Calculated properties

At the PBE level, silver rhenium sulfide (AgReS<sub>4</sub>) (Fd-3m) shows a volume of 27 Å³ per atom.

At the PBEsol level, HfZrCN (P2/m) (started as P2/m (form 2)) shows a volume of 12 Å³ per atom.

According to CHGNet 0.3.0 (machine-learned potential), tin tungsten oxide (Sn<sub>3</sub>WO<sub>8</sub>) (P2) has a lowest optical phonon at the zone centre (negative if imaginary) of 79.25 cm⁻¹.

In experiments on Pt (Fm-3m), the bulk modulus is 277 GPa (fcc). According to EAM (force field), face-centered cubic Pt has a bulk modulus of 281 GPa.

As measured, InN (P63mc) has a volume of 15.39 Å³/atom (diffraction). At the PET-MAD-S 1.6+D3(BJ) (machine-learned potential) level, wurtzite InN (P6<sub>3</sub>mc) shows a volume of 15 Å³ per atom.

According to LDA, In<sub>2</sub>AlP<sub>2</sub>As (I-4m2) has a formation energy of -0.3 eV per atom.

According to r2SCAN, CaZn3O4 (R3m) (-3.6% uniaxial strain along [11-20]) has a calculated smallest direct gap of 1.496 eV.

At the LDA level, In<sub>4</sub>Se<sub>3</sub>S (Cm) shows a hole mass (harmonic mean over directions) of 0.118 m_e.

At the HSE06 level, Te<sub>3</sub>MoO<sub>12</sub> (P4/mmm) shows a calculated band gap of 1.5 eV.

When ZnGeAs2 (I-42d) is measured, the formation enthalpy is -73.2 kJ/mol, or -0.19 eV/atom. At the rSCAN level, ZnGeAs<sub>2</sub> (R3m) (remark: doubtful: it includes the strain energy of another functional's geometry) shows a formation energy of -0.2 eV per atom.

Experimentally, BaO2 (I4/mmm) has a static permittivity of 10.7 (C11, at 2 MHz). According to PBEsol, tetragonal BaO2 (I4/mmm) has a static dielectric constant of 16.

At the r2SCAN level, zirconium iron germanide (ZrFe<sub>6</sub>Ge<sub>6</sub>) (P6/mmm) ((11-20) plane strained biaxially by -2.4%) shows a strain normal to the (11-20) plane of 1.348 %.